Computed values

Crystal & Symmetry & System & Method & Remark & Electron affinity (EA) [eV] & experimental value \\
\hline
Hg3S2Se (11-20) surface & P3m1 & 6.3 Å film & r2SCAN & - & 4.62 & - \\
SnSSe & P2/m & sheet, 1 layer & HSE06+D3 & - & 4.95 & - \\
MoTe2 & P-6m2 & sheet, 2 layers & HISS+SOC & - & 3.84 & MoTe2 (P63/mmc): electron affinity 4.14 eV (film, 5.6 nm, UPS valence edge combined with the Tauc gap) \\
PdPt2Se6 & P-31m & 2D form, 1 layer & r²SCAN+rVV10 & - & 4.65 & - \\
GaAlPSb & Cm & (010) surface, 10.2 Å film & mBEEF & - & 4.03 & - \\
SrLaGaO4 & I4mm & (100) surface, 3.8 Å film & HSE06 & - & 1.35 & - \\
La2NiRuO6 & P21/c & (010) surface, 8.5 Å film & HSE06 & - & 3.34 & - \\
AgYS2 (100) surface & C2 & 13.3 Å film & r²SCAN+D3(BJ)-ATM & - & 4.29 & - \\
SnP2O6F2 & P-3 & sheet, 1 layer & rev-vdW-DF2 & - & 4.38 & - \\
NiCo2Rb2S4 (110) surface & Fmmm & 9.8 Å film & HSE06 & - & 2.62 & - \\
Ga2TeSe & - & neutral gallium antisite on the tellurium site in a sheet, 32-atom cell & r2SCAN & doubtful & 4.81 & - \\
SrO & P63/mmc & (10-11) surface, 14.9 Å film & HSE06 & - & 2.24 & SrO (Fm-3m): electron affinity 1 eV \\